Simulation summary

Q: What does PBE0@PBE give for the (010) face of monoclinic Al1 Ga1 N2 in Cm, monoclinic (6.3 Å thin film)?
A: The theoretical E_gap is 4.21 eV.

Q: What does GGA-PBEsol give for monoclinic O8 Si2 Ti1 Zr1 in Pm, monoclinic?
A: The theoretical E_gap is 4.20 eV.

Q: What does HSE06@PBE give for the (100) face of tetragonal Ge1 Se4 Tl2 Zn1 in I-42m, tetragonal (11.9 Å thin film)?
A: The theoretical E_gap is 1.10 eV.

Task: estimate the GGA-PBE result for the (11-20) surface of Ba2ScTaS6 in R-3 (3.5 Å film) (remark: doubtful: the gap is so narrow that the bands may be crossed or inverted).
Answer: theoretical E_gap 0.03 eV

Q: What does r2SCAN+D3(BJ) give for TaSnS4 in P2/m?
A: The theoretical E_gap is 0.00 eV.

Q: What does GGA-PBEsol give for a film, in (11-20) orientation, of Ba1 Sn5 (roughly 8 Å in thickness, outermost Sn sites occupied by Pb)?
A: The theoretical E_gap is 0.00 eV.

Task: estimate the optB88-vdW result for a 2D sheet of trigonal Mo1 S1 Se1 in P-3m1, trigonal (3 ML).
Answer: theoretical E_gap 0.72 eV
As measured, Mo1 S1 Se1 (P3m1) has a band gap of 1.96 eV (film, 1 layer, 13 K, scanning tunnelling spectroscopy).

Task: estimate the LDA (VWN) result for beta-gallium(II) sulfide in P63/mmc, hexagonal.
Answer: theoretical E_gap 1.40 eV
In experiments on it, the band gap is 2.5 eV.